First-principles data

With HSE06 hybrid DFT, we obtain for YTiRu2 [P4/mmm] a mean atomic volume of 17 A^3/atom. Calculations on GaAlSSe<sub>2</sub> [Cc] (-1.5% biaxial strain in the (001) plane) with r2SCAN meta-GGA yield a frequency of the lowest Γ-point optical mode (negative values denote imaginary frequencies) of 67.27 1/cm. Calculations on Cs<sub>3</sub>RbTlBr<sub>5</sub> [P1] with HSE06 hybrid DFT (remark: doubtful) yield a m<sub>e</sub>* of 0.74 m₀. With r2SCAN meta-GGA, we obtain for NaCu4P3 [R-3m] a mass density of 4.826 g cm⁻³, a mean nearest-neighbour distance of 2.358 Å, a unit-cell parameter a of 3.818 Å, a unit-cell edge length c of 30.25 Å and a Na-site bond length averaged over the 6 nearest neighbours of 2.968 Å. Calculations on CaRhCoP<sub>2</sub> [I-4m2] (+4.5% shear strain between [110] and [001]) with DFT (PBEsol) yield a calculated band-gap energy of 0.0 eV. Calculations on MgNa<sub>2</sub>SiSe<sub>4</sub> [I-42m] with DFT (PBEsol) yield a mean atomic volume of 27 A^3/atom. With HSE06 hybrid DFT, we obtain for ordered Hf<sub>0.5</sub>Ti<sub>0.5</sub>GeC<sub>2</sub> [P3m1] an elastic constant C<sub>33</sub> of 344.5 GPa, an elastic constant C<sub>44</sub> of 27.67 GPa and a Poisson's ratio from the Hill-averaged bulk and shear moduli of 0.335. With DFT (PBEsol), we obtain for YPt5Te [P4/mmm] a B<sub>0</sub> of 174 GPa. Calculations on GaAlNP [R3m] with HSE06 hybrid DFT yield a B<sub>0</sub> of 121 GPa. With PET-MAD-S 1.6 (machine-learned potential), we obtain for GaTe [Fmm2] (remark: doubtful: it includes the strain energy of another functional's geometry) a formation energy of -0.5 eV/atom. Experimentally, GaTe (C2/m) has a formation enthalpy of -78.8 kJ/mol, or -0.40835 eV/atom (298 K, calorimetry). Calculations on ordered Zr<sub>0.5</sub>Ti<sub>0.5</sub>B<sub>2</sub> [Immm] with r2SCAN meta-GGA yield a mean atomic volume of 9 A^3/atom. Calculations on RbNa2P [Fm-3m] with r2SCAN meta-GGA yield a formation energy of -0.4 eV/atom. With HSE06 hybrid DFT, we obtain for InZrAg [P6<sub>3</sub>/mmc] (remark: without LO-TO splitting) a highest Γ-point phonon frequency of 199 1/cm. Calculations on MgZn<sub>2</sub>O<sub>3</sub> [I-4m2] (+1% biaxial strain in the (001) plane) with RS-DDH yield a calculated lowest direct band-gap energy E<sub>dir</sub> of 3.760 eV. In experiments on MgZn2O3 (alloy, P63mc), the band gap is 3.99 eV (film, optical transmission). Calculations on HfTiHg [P4/nmm] with r2SCAN meta-GGA (remark: without LO-TO splitting) yield a highest Γ-point phonon frequency of 244 1/cm. With GFN1-xTB (tight binding), we obtain for ordered Ge<sub>0.75</sub>Si<sub>0.25</sub> [P3m1] a calculated lowest direct band-gap energy E<sub>dir</sub> of 0.328 eV. Calculations on TiAu<sub>2</sub> [I4/mmm] with DFT (PBEsol) (remark: doubtful: it relaxed to a cell whose proportions differ from the given one's by over 8%) yield a density of states within about 0.4 eV of the Fermi energy of 0.686 states/eV per atom, a spin polarization ratio near the Fermi energy of 19.99 %, a highest zone-center phonon frequency of the computed cell of 254.3 1/cm and a maximum atom-resolved spin moment of 0.252 μB. With B3LYP, we obtain for PbGaAlO4 [P4/nbm] a B<sub>0</sub> of 67 GPa. With HSE06 hybrid DFT, we obtain for ZnCdSn2P3As [P1] a calculated lowest direct band-gap energy E<sub>dir</sub> of 1.125 eV and a directionally averaged hole effective mass (harmonic mean) of 0.163 m₀. Calculations on Ca3Ga2O6 [I4/mmm] with DFT-LDA yield a calculated band-gap energy of 1.6 eV. With LDA+SOC, we obtain for ThNI [P4/nmm] a mean atomic volume of 25 A^3/atom. With PET-OMAD-S (machine-learned potential), we obtain for In2AlNSb2 [I-4m2] a frequency of the lowest Γ-point optical mode (negative values denote imaginary frequencies) of 44.23 1/cm. With DFT (PBEsol), we obtain for YTiB4 [Pmma] (2 + 2 superlattice) a room-temperature resistivity of 19 uOhm cm. With HSE06 hybrid DFT, we obtain for HfMoNi<sub>6</sub> [P-6m2] a B<sub>0</sub> of 222 GPa. With r2SCAN meta-GGA, we obtain for BaAuAgSnGe [C2] (remark: without LO-TO splitting) a highest Γ-point phonon frequency of 166 1/cm. Calculations on Cs<sub>2</sub>PbZn<sub>2</sub>Se<sub>4</sub> [C2/m] with M11 yield a calculated band-gap energy of 6.7 eV. Calculations on MgYPdCu [F-43m] with MS2 yield a mean atomic volume of 18 A^3/atom. Calculations on GeS<sub>2</sub> [P3<sub>1</sub>21] with B1WC yield a calculated band-gap energy of 3.0 eV. When GeS2 (amorphous) is measured, the optical gap is 3.15 eV. With r²SCAN+SOC, we obtain for RbIn<sub>4</sub> [I4/mmm] a density of states within about 0.2 eV of the Fermi energy of 0.304 states/eV per atom. Calculations on Pb<sub>3</sub>SnS<sub>4</sub> [R-3m] with DFT-LDA yield a formation energy of -0.7 eV/atom. With DFT-LDA, we obtain for cinnabar (HgS) (-1.6% biaxial strain in the (11-20) plane) a mean atomic volume of 22 A^3/atom. In experiments on unstrained HgS (P3221), the volume is 23.55 Å³/atom (diffraction). With PET-OMat-S (machine-learned potential), we obtain for PdPtAuCu<sub>2</sub> [Cm] a polycrystalline shear modulus in the Voigt-Reuss-Hill approximation of 42.70 GPa, a Hill Young's modulus E<sub>H</sub> of 117.8 GPa, a highest zone-center phonon frequency of the computed cell of 195.6 1/cm, an energy relative to the composition-weighted average of Pd<sub>2</sub>AuCu<sub>2</sub> and Pt<sub>2</sub>AuCu<sub>2</sub> in their C2/m forms of -1.765 meV per atom, a Poisson's ratio from the Hill-averaged bulk and shear moduli of 0.379 and an aggregate compressional wave velocity V<sub>P</sub> of 3.928 km s⁻¹.